| Crystal | Symmetry | Case | experiment | Functional | Remark | Result |
|---|---|---|---|---|---|---|
| BaSrHfZrO6 | F-43m | - | - | DFT (PBE) | - | electron effective mass 0.47 electron masses |
| rhombohedral C₇GeSi₆ | R3m | - | - | GFN1-xTB (tight binding) | - | calculated smallest direct gap 2.976 eV |
| Gd2GaSbO7 | Imma | - | - | PBE+U | - | largest spin moment on one atom 6.840 μB |
| GaCu2InO4 | P-3m1 | - | - | DFT (PBE) | - | volume 12.8 Å³ per atom |
| monoclinic GaNPSb | Pm | - | - | PBE+D3(BJ) | - | density of states within about 0.2 eV of the Fermi level 0.110 states/eV per atom |
| orthorhombic Ge₆Si₅Sn | Pmm2 | +1.5% [010] uniaxial strain | - | DFT (PBEsol) | - | lattice constant a 3.987 Å; lattice constant b 12.18 Å; lattice constant c 5.597 Å; density 4.246 g/cm³; mean distance to the nearest neighbour 2.428 Å; shortest distance from Ge to its first shell of neighbours 2.404 Å |
| hexagonal Ba₂Cl₂PRb | P6̄m2 | - | - | PET-OMat-S (machine-learned potential) | - | volume 36.8 Å³ per atom |
| gallium antimonide GaSb | - | +2% [001] uniaxial strain | - | DFT (PBEsol) | - | energy relative to the unstrained cell 1.873 meV/atom; uniaxial stress, positive in tension 1.155 GPa |
| tetragonal F₂Sn | - | - | - | DFT (PBE) | doubtful: it includes the strain energy of another functional's geometry | energy relative to the P212121 structure -2.27 meV/atom |
| TaNb3Mo2C3 | P3m1 | - | - | DFT (PBE) | - | formation energy -0.45 eV per atom |
| SSeW | - | freestanding sheet | - | DFT (PBEsol) | doubtful | electron affinity 3.98 eV |
| PdRuFe4 | Cmme | +2.4% biaxial strain in the (001) plane, other dimensions held | - | DFT (PBE) | - | magnetic moment 1.96 μB per atom |
| rhombohedral lead platinum fluoride PbPtF₆ | R3̄m | - | - | HSE06@PBE | - | calculated band gap 3.74 eV |
| cubic magnesium chromium telluride MgCr₂Te₄ | Fd3̄m | at p = 5 GPa | - | r2SCAN+rVV10 | - | shear modulus (Hill average) 19.74 GPa; Young's modulus (Hill average) 54.52 GPa; elastic constant C11 90.55 GPa; elastic constant C12 69.18 GPa; elastic constant C44 29.74 GPa; largest spin moment on one atom 3.227 μB |
| B20 CoSi | - | - | - | DFT (PBEsol) | - | volume 10.5 Å³ per atom |
| monoclinic ClO₃Rb | P2₁/m | - | ClO3Rb (R3m): volume = 17.51 Å³/atom (diffraction) | SevenNet-l3i5 (machine-learned potential) | - | volume 20.9 Å³ per atom |